Computed values

crystal	space group	case	method	remark	result	lab value
SiGe	P3m1	-	optB88-vdW	-	formation energy from the elements 0.0 eV/atom	-
zinc-blende CdS	F-43m	-1% uniaxial strain along [001]	Stillinger-Weber (force field)	-	volume 25 Å^3/atom	unstrained CdS (F-43m): volume = 24.81 Å³/atom (diffraction)
GaInAsSb	R3m	-	PW91	-	formation energy from the elements -0.2 eV/atom	-
MgZnO<sub>2</sub>	P3m1	-	GW (G0W0 from PBE)	-	calculated direct band gap 3.563 eV	MgZnO2 (alloy, P63mc): band gap = 4.5 eV (film)
PtFe	R-3m	-	revPBE	-	average DOS within approximately ±0.2 eV of the Fermi level 0.735 states/eV per atom; Fermi velocity averaged over the Fermi surface 4.566 10⁵ m/s; near-E<sub>F</sub> spin polarization -50.89 %; maximum spin magnetic moment on a single atom 2.894 μB	PtFe (CuAuI type, P4/mmm): ordered moment = 2.8 μB (for Fe, 300 K, atomically ordered)
tetragonal perovskite strontium hafnate	-	-	HSE06@PBE	-	calculated direct band gap 6.005 eV	SrHfO3 (Pnma): band gap = 6.1 eV (film, spectroscopic ellipsometry)
wurtzite aluminum antimonide	P6<sub>3</sub>mc	at 0.5 GPa	DFT-PBE	-	volume 30 Å^3/atom	AlSb (F-43m) at ambient pressure: volume = 28.86 Å³/atom (diffraction)
GeSi<sub>9</sub>	R3m	-	SCAN	doubtful: it includes the strain energy of another functional's geometry	formation energy from the elements 0.0 eV/atom	-
D019 trititanium aluminide	-	+0.5% uniaxial strain along [0001]	DFT-PBEsol	-	volume 16 Å^3/atom	unstrained Ti3Al (P63/mmc): volume = 16.72 Å³/atom (300 K, diffraction)
NaAg<sub>3</sub>S<sub>2</sub>	Fd-3m	-	DFT (LDA)	-	formation energy from the elements -0.4 eV/atom	-
CoPdNi2Ge4	Pm	+0.75% uniaxial strain along [100]	optB86b-vdW	-	average DOS within approximately ±0.2 eV of the Fermi level 0.309 states/eV per atom	-
zinc-blende GaSb	F-43m	on the lattice of AlSb	PET-MAD-S 1.6 (machine-learned potential)	-	longitudinal sound velocity v<sub>l</sub> (polycrystalline) 3.874 km/s; transverse elastic wave velocity in the polycrystal 2.281 km/s; Θ<sub>D</sub> (elastic) 243.4 K	unstrained GaSb (F-43m): longitudinal speed of sound = 4.3 km/s, transverse speed of sound = 2.52 km/s, Debye temperature = 265 K
Si<sub>2</sub>GeO<sub>6</sub>	C2	+0.8% biaxial strain in the (010) plane	DFT-PBE	-	longest center-to-vertex distance in the O coordination polyhedron 1.758 Å; out-of-plane strain normal to (010) -0.254 %	-
AgSrAs	P4<sub>2</sub>/mmc	-	PET-OMAD-S (machine-learned potential)	without LO-TO splitting	ω<sub>max</sub>(Γ) 315 1/cm	-
Hg<sub>2</sub>Zn<sub>4</sub>Se<sub>3</sub>Te<sub>3</sub>	P3m1	+4.5% shear strain between [11-20] and [0001]	SevenNet-l3i5 (machine-learned potential)	without LO-TO splitting	ω<sub>max</sub>(Γ) 192 1/cm	-
Hg2SSe	P-4m2	-0.5% uniaxial strain along [001]	hybrid DFT (HSE06)	-	calculated energy band gap 0.0 eV	-